Compound & Symmetry & Case & Theory & Calculated band gap [eV] & measured \\
\hline
Cd3TeSe2I4 & Pm & - & hybrid DFT (HSE06) & 1.68 & - \\
SbAsTe2Se & R3m & - & hybrid DFT (HSE06) & 0.66 & - \\
KCaBr3 & Pm-3m & - & DFT (r2SCAN) & 4.63 & - \\
Y4CuFe3O12 & P-1 & - & r2SCAN+U & 0.93 & - \\
Al3RhO6 & R-3 & ISPIN = 1 & r2SCAN+rVV10 & 2.85 & - \\
CaBi2I4 & P21/m & - & hybrid DFT (HSE06) & 1.44 & - \\
InHfSe3 & P-3m1 & - & DD-RSH-CAM with spin-orbit coupling & 1.36 & - \\
Rh2ZnTe & Fm-3m & - & DFT (r2SCAN) & 0.00 & - \\
RbSrBr3 & R3c & - & DFT (r2SCAN) & 5.14 & - \\
K3Se2 & P-6 & - & hybrid DFT (HSE06) & 1.72 & - \\
In2S3 & R-3c & - & hybrid DFT (HSE06) & 1.39 & In2S3 (I41/amd): band gap = 2.12 eV (powder, optical characterisation) \\
Li3Mn4Ni5Ge4 & P-43m & - & DFT (r2SCAN) & 0.00 & - \\